formula  space group  experiment  method  remark  bulk modulus K [GPa]
CsRbLiSb  P2<sub>1</sub>/m, monoclinic  -  DFT (PBEsol)  -  13
HfSi3O8  Immm  -  DFT (PBEsol)  -  264
GaSb  -  bulk modulus 56.2 GPa (300 K, from elastic constants)  DFT (PBEsol)  -  51
Ba3La4O9  R3  -  MACE-MPA-0 (machine-learned potential)  -  85
Ti<sub>6</sub>As  P-31m, trigonal  -  HSE06 hybrid DFT  -  109
Cs3TaSe2Po2  Fmm2  -  PET-MAD-S 1.6 (machine-learned potential)  -  13
La2CoAg3Si4  C222  -  SevenNet-0 (machine-learned potential)  not the ground state  97
Ti<sub>2</sub>Cu<sub>3</sub>Ag  P-6m2, hexagonal  -  EAM (force field)  -  105
W<sub>3</sub>Ta  Ama2, orthorhombic  -  SevenNet-l3i5 (machine-learned potential)  -  283
NaBiSeTe  R3m, rhombohedral  -  DFT (PBEsol)  -  33
Hg<sub>3</sub>Mg<sub>3</sub>ZnSe<sub>7</sub>  R3, rhombohedral  -  DFT (PBEsol)  -  51
NbAu<sub>5</sub>  Cmmm, orthorhombic  -  MACE-MPA-0 (machine-learned potential)  doubtful: it relaxed to a cell whose proportions differ from the given one's by over 8%  144
Pd<sub>7</sub>Sn  Fm-3m, cubic  -  GFN1-xTB (tight binding)  -  167
MgNa2SnSSe3  Cm  -  PET-OMat-S (machine-learned potential)  -  29
LuCoSi  P4/nmm, tetragonal  -  r2SCAN meta-GGA  -  113
WRuIr<sub>2</sub>  I-4m2, tetragonal  -  PET-OMat-S (machine-learned potential)  -  317
Ni<sub>2</sub>CuAg<sub>5</sub>  P2/m, monoclinic  -  PET-OMat-S (machine-learned potential)  -  111
Nb<sub>2</sub>CrMn  Fm-3m, cubic  -  HSE06 hybrid DFT  -  228
Ni<sub>4</sub>InSn<sub>7</sub>  Amm2, orthorhombic  -  PET-OMat-S (machine-learned potential)  -  84
HfNbSn  I4/mmm, tetragonal  -  HSE06 hybrid DFT  -  138
Sr2AgZn  P4/mmm  -  MACE-MPA-0 (machine-learned potential)  -  25
Co<sub>2</sub>Pt<sub>8</sub>ZnCd  I4/mmm, tetragonal  -  DFT (PBEsol)  -  239
SrPtZnAl<sub>2</sub>  I4mm, tetragonal  -  HSE06 hybrid DFT  -  69
CaAu<sub>4</sub>P<sub>2</sub>  R-3m, rhombohedral  -  MACE-MPA-0 (machine-learned potential)  -  62